Simulation summary

r2SCAN gives GdB3O6 [P-6c2] a cell volume per atom of 16.3 Å³ per atom. Measurements on GdB3O6 (C2/c) find a volume of 9.81 Å³/atom (diffraction). r²SCAN+rVV10 predicts that Ba₃La₂Ge₂Se₄ [No. 166] has a cell volume per atom of 30.9 Å³ per atom. r2SCAN predicts that BeP₂ [No. 15] has a cell volume per atom of 15.8 Å³ per atom. r2SCAN gives Pr₂Co₃Al₉ [No. 63] a cell volume per atom of 16.3 Å³ per atom. r²SCAN+rVV10 gives Be₂SiTe₄ [No. 121] a cell volume per atom of 27.6 Å³ per atom. HSE06 gives Y₃ONS₂ [No. 12] a cell volume per atom of 19.3 Å³ per atom. r2SCAN predicts that C₁₄H₃F₄ [No. 174] has a cell volume per atom of 9.9 Å³ per atom. r2SCAN gives CaGe₂As₂ [No. 166] a cell volume per atom of 22.5 Å³ per atom. r²SCAN+rVV10 predicts that Ta(BO₃)(TeO₃) [No. 159] has a cell volume per atom of 12.6 Å³ per atom. r²SCANh predicts that ZnTa₂O₆ [No. 94] has a cell volume per atom of 11.9 Å³ per atom. Experimentally, ZnTa2O6 (Pbcn) has a volume of 11.32 Å³/atom (diffraction). r2SCAN gives NdBO₃ [No. 62] a cell volume per atom of 11.8 Å³ per atom. Experimentally, it has a volume of 11.73 Å³/atom (diffraction). r2SCAN predicts that CaAu₂ [No. 227] has a cell volume per atom of 21.2 Å³ per atom. In experiments on CaAu2 (Imma), the volume is 21.88 Å³/atom (diffraction). HSE06 predicts that MgBeTe₂ [No. 122] has a cell volume per atom of 27.5 Å³ per atom. r2SCAN gives GeSi₂ [No. 166] a cell volume per atom of 20.9 Å³ per atom. r2SCAN predicts that YIrTeS₂ [No. 62] has a cell volume per atom of 20.8 Å³ per atom. r²SCAN+rVV10 gives AlVAs₂O₆ [No. 146] a cell volume per atom of 12.8 Å³ per atom. r2SCAN gives ZnGa₂GeN₄ [No. 36] a cell volume per atom of 11.3 Å³ per atom. r2SCAN gives KZnGa₃P₄ [No. 156] a cell volume per atom of 21.4 Å³ per atom. r²SCAN+rVV10 predicts that GeTe₄ [No. 122] has a cell volume per atom of 35.0 Å³ per atom. r2SCAN predicts that FeRu2Al4Si [P4/mmm] has a cell volume per atom of 12.9 Å³ per atom. r²SCAN+U+rVV10 predicts that NiO2 [Fd-3m] has a cell volume per atom of 9.9 Å³ per atom. r²SCAN+rVV10 gives Na₂S₃ [No. 15] a cell volume per atom of 22.0 Å³ per atom. r²SCAN+rVV10 predicts that CsIn₂SbAs [No. 59] has a cell volume per atom of 33.8 Å³ per atom. PBEsol predicts that V₂Au₃N [No. 164] has a cell volume per atom of 13.6 Å³ per atom. r2SCAN predicts that Tl₆TeO₁₂ [No. 148] has a cell volume per atom of 13.6 Å³ per atom. Experiment gives it a volume of 13.32 Å³/atom (diffraction). r2SCAN gives Ta₂VMoC₄ [No. 194] a cell volume per atom of 10.4 Å³ per atom. r2SCAN predicts that Ba₃Ru₄O₁₂ [No. 229] has a cell volume per atom of 13.1 Å³ per atom. r2SCAN gives RbNaAl₂(CN₂)₄ [No. 18] a cell volume per atom of 12.1 Å³ per atom. r²SCAN+rVV10 gives Mg(OH)Br [No. 164] a cell volume per atom of 14.4 Å³ per atom. r2SCAN gives Au3InO6 [R-3] a cell volume per atom of 12.9 Å³ per atom. HSE06 predicts that La₂ScGa₅O₁₂ [No. 5] has a cell volume per atom of 12.7 Å³ per atom. rev-vdW-DF2 gives Ba₃BiC₃H₃TeIF₆ [No. 143] (without spin polarization) a cell volume per atom of 18.7 Å³ per atom.